Simulation summary

Experimentally, unstrained Li2CoCl4 (Cmmm) has a saturation moment per atom of 0.34 μB (powder, in a saturating field, 2.5 K, SQUID magnetisation at 70 kOe). When Li₂CoCl₄ (#65) (ε_[100] = +1.6%, uniaxial) is calculated with PBEsol, the magnetic moment is 0.43 μ_B/atom.
When a two-dimensional crystal of CdMnCl₄ (in-plane uniaxial ε = -2%, ⊥ shortest lattice translation) is calculated with HSE06, the magnetic moment is 0.83 μ_B/atom.
Measurements on VCo2Al (Fm-3m) find a saturation moment per atom of 0.4875 μB. When L21 VCo₂Al is calculated with r²SCAN, the magnetic moment is 0.50 μ_B/atom.
When a two-dimensional crystal of TiVO₄ (strained -0.8% along both in-plane axes) is calculated with PBE, the magnetic moment is 0.17 μ_B/atom.
We ran PBE+U on NaTlMnO₄ (#63) and found that its magnetic moment is 0.00 μ_B/atom.
We ran PBEsol+U on Mg₃FeF₈ (#65) ([010]–[100] shear strain: +3.6%) and found that its magnetic moment is 0.33 μ_B/atom.
We ran LAK on NiO (nickel(II) oxide) (#225) (lattice fixed to that of MnO) and found that its magnetic moment is 1.00 μ_B/atom.
We ran PBEsol on galaxite (manganese aluminate) (biaxial ε∥ = -2.4%, (001) plane) and found that its magnetic moment is 0.00 μ_B/atom.
When a two-dimensional crystal of CdNi₂Cl₆ is calculated with PBEsol, the magnetic moment is 0.44 μ_B/atom.
When Li₂Eu₂Sn (#43) is calculated with PBE+U, the magnetic moment is 3.19 μ_B/atom.
When Mn₂FePtNi₄ (#25) ((010)-plane biaxial strain: +3%, cell clamped out of plane) is calculated with r²SCAN, the magnetic moment is 1.68 μ_B/atom.
When Eu5Nb4O15 (P-3m1) is calculated with PBE+U, the magnetic moment is 1.46 μ_B/atom.
When SrFeNbO5 (C2/c) is calculated with PBE+U, the magnetic moment is 0.00 μ_B/atom.
When half-Heusler HoNiSb is calculated with PBEsol, the magnetic moment is 1.29 μ_B/atom.
When Bi₂AlFeO₆ (#146) is calculated with PBE, the magnetic moment is 0.50 μ_B/atom.
When Fe₂CoPd₂ (#107) is calculated with PBEsol (remark: doubtful), the magnetic moment is 1.57 μ_B/atom.
When CaFeCoO4 (Pmmn) is calculated with r²SCAN, the magnetic moment is 0.00 μ_B/atom.
We ran rev-vdW-DF2 on Ti2Rh5Cu2Al5 (P4mm) and found that its magnetic moment is 0.01 μ_B/atom.
When Hf₂VNbO₈ (#25) is calculated with r²SCAN, the magnetic moment is 0.17 μ_B/atom.
When Al₃Co₄ (#166) (lattice fixed to that of Fe₃Co₄) is calculated with PBEsol, the magnetic moment is 0.14 μ_B/atom.
We ran LDA on Sr₂TiRuO₆ (#123) and found that its magnetic moment is 0.00 μ_B/atom.
We ran WC on NiAs-type chromium antimonide (ε_[112̄0] = +1%, uniaxial) and found that its magnetic moment is 1.40 μ_B/atom.
When a two-dimensional crystal of HfVS₄ (strained +2% along both in-plane axes) is calculated with RPBE, the magnetic moment is 0.17 μ_B/atom.
We ran r²SCAN on Eu4HgSnS6 (P-3m1) and found that its magnetic moment is 2.33 μ_B/atom.
When Na₂FeO₃ (#36) is calculated with PBEsol, the magnetic moment is 0.00 μ_B/atom.
We ran PBEsol on CrCoAs (#129) (biaxial ε∥ = +1.5%, (001) plane) and found that its magnetic moment is 0.71 μ_B/atom.
We ran PBE on murdochite-type Ni6MnO8 (Fm-3m) (-1.5% uniaxial strain along [110], other dimensions held) (remark: not the ground state) and found that its magnetic moment is 0.89 μ_B/atom.
When Li₃MgNi₄O₈ (#166) is calculated with PBE+U, the magnetic moment is 0.31 μ_B/atom.
We ran PBEsol on Hf₅CrN₆ (#123) and found that its magnetic moment is 0.21 μ_B/atom.
When Nb3MoO8 (Cmmm) is calculated with PBEsol, the magnetic moment is 0.10 μ_B/atom.
In experiments on Mn2CoAl (F-43m), the saturation moment per atom is 0.5 μB (inverse Heusler). We ran PBE on inverse Heusler Mn₂CoAl (remark: doubtful) and found that its magnetic moment is 0.50 μ_B/atom.
We ran LDA on NiRu (R-3m) (on the lattice of NiFe) and found that its magnetic moment is 0.00 μ_B/atom.